DFT results

r2SCAN+rVV10 run on C8H20N6NiS2 [P-1, no. 2] finished: volume = 8.7 Å³ per atom [measured: volume = 9.28 Å³/atom (180 K, diffraction)]
r2SCAN+U run on Na4Co3PaO8 [C2/m] finished: volume = 11.6 Å³ per atom
r²SCAN run on NdNiAl4 [Cmcm, no. 63] finished: volume = 17.8 Å³ per atom
r2SCAN+U run on Ba3Ni2O6 [I4/mmm, no. 139] finished: volume = 15.2 Å³ per atom
r²SCAN run on Ti10CrBi4Sb [I422, no. 97] finished: volume = 19.1 Å³ per atom
r2SCAN+rVV10 run on In3TeI7 [P3m1, no. 156] finished: volume = 37.5 Å³ per atom
r²SCAN run on Ta5W3 [P4/mmm, no. 123] finished: volume = 17.1 Å³ per atom
r2SCAN+rVV10 run on ZrGeSeS3 [Cmc21] finished: volume = 22.4 Å³ per atom